Simulation summary

r²SCAN+SOC gives InAl3PSb3 (No. 160) a formation energy of -0.31 eV/atom.

HSE gives In2SSe2 (No. 8) a volume of 29.5 Å³/atom.

r²SCAN gives L12 Pt3In (No. 221) a volume of 16.2 Å³/atom. In the lab, it shows a volume of 15.86 Å³/atom (diffraction).

SevenNet-l3i5 (machine-learned potential) predicts that Si5CGe4 (R3m) has a formation energy of 0.20 eV/atom.